DFT results

Calculations on CoBe3O4 [I-42m, #121] with DFT-PBE yield an atomic volume of 8.1 Å³ per atom.

Calculations on In6Pd3Cu2Co [P2/m, #10] with PET-OMat-S (machine-learned potential) yield an atomic volume of 19.8 Å³ per atom.

In experiments on Tl2CdSnTe4 (I-42m), the volume is 32.02 Å³/atom (175 K, diffraction). Calculations on Tl2CdSnTe4 [I-42m] with MACE-MPA-0 (machine-learned potential) yield an atomic volume of 35.2 Å³ per atom.

With DFT-PBE, we obtain for PtPdSi [I-4m2] an atomic volume of 15.8 Å³ per atom.